Simulation summary

Formula; Symmetry; System; Functional; Remark; Result; measured
half-Heusler ErPtBi; -; -; HSE12; -; "DOS within ~0.2 eV of E_F 0.022 states/eV per atom; spin polarization around the Fermi energy -12.64 %; maximum spin magnetic moment on a single atom 3.027 Bohr magnetons"; -
Y2PdGa; Amm2; -; LDA; -; "DOS within ~0.2 eV of E_F 0.850 states/eV per atom; ⟨v_F⟩ 2.664 10⁵ m/s"; -
Co2ZrGe2; I4/mmm; -1.6% biaxial strain in the (110) plane; optB88-vdW; -; DOS within ~0.2 eV of E_F 0.667 states/eV per atom; -
Ba4C3F; Pm-3m, No. 221; -; r²SCAN-L; -; DOS within ~0.2 eV of E_F 1.548 states/eV per atom; -
ScPt2In; P4/mmm, No. 123; -; r2SCAN; -; "DOS within ~0.2 eV of E_F 0.406 states/eV per atom; direction-averaged Drude plasma frequency 5.145 eV; ħω_p,ab 6.179 eV; c-axis Drude plasma frequency 1.747 eV; direction-averaged ρλ 13.09 10⁻¹⁶ Ω m²; bulk resistivity × MFP, basal plane 9.106 10⁻¹⁶ Ω m²"; -
Sb3AlN3P; P3m1, No. 156; -; SOGGA; doubtful: it relaxed to a cell whose proportions differ from the given one's by over 8%; DOS within ~0.2 eV of E_F 0.301 states/eV per atom; -
Ti2MoPt; Fm-3m; -; BEEF-vdW; -; "DOS within ~0.2 eV of E_F 0.450 states/eV per atom; ⟨v_F⟩ 3.203 10⁵ m/s"; -
GeSi7; R3, No. 146; -; PBEsol; -; DOS within ~0.2 eV of E_F 0.150 states/eV per atom; -
La2Ru2GeSi; P4mm; at 2 GPa; r²SCAN+SOC; -; DOS within ~0.2 eV of E_F 0.734 states/eV per atom; -
PdAuAgIn; Pmmm, No. 47; -; r2SCAN; -; "DOS within ~0.2 eV of E_F 0.374 states/eV per atom; ⟨v_F⟩ 8.373 10⁵ m/s; direction-averaged Drude plasma frequency 7.048 eV; direction-averaged ρλ 9.744 10⁻¹⁶ Ω m²"; -
Sc2ZrN3; Immm, No. 71; -; AM05; -; DOS within ~0.2 eV of E_F 0.190 states/eV per atom; -
TaS2; R-3m, No. 166; -2.4% uniaxial strain along [1-100], other dimensions held; r²SCAN+SOC; -; "DOS within ~0.2 eV of E_F 0.478 states/eV per atom; ⟨v_F⟩ 5.464 10⁵ m/s"; -
MgY2Al; Fm-3m, No. 225; -; HSE06; -; "DOS within ~0.2 eV of E_F 0.409 states/eV per atom; ⟨v_F⟩ 5.034 10⁵ m/s"; -
rhombohedral LaFeO3; -; -2.4% biaxial strain in the (0001) plane; vdW-DF-C09; -; "DOS within ~0.2 eV of E_F 0.609 states/eV per atom; spin polarization around the Fermi energy -61.40 %; maximum spin magnetic moment on a single atom 2.772 Bohr magnetons"; LaFeO3 (Pnma): ordered moment 4.4 μB (for Fe, at 110 K, by neutron diffraction, on a polycrystal)
WRu5Si4; P4/mmm, No. 123; -; HSE06; doubtful; DOS within ~0.2 eV of E_F 0.212 states/eV per atom; -
WC-type MoN; P-6m2, No. 187; +2.25% shear strain between [1-100] and [11-20]; r2SCAN; -; "DOS within ~0.2 eV of E_F 0.535 states/eV per atom; ⟨v_F⟩ 6.426 10⁵ m/s; E_strain 3.682 meV per atom; shear stress σ_s 5.227 GPa"; -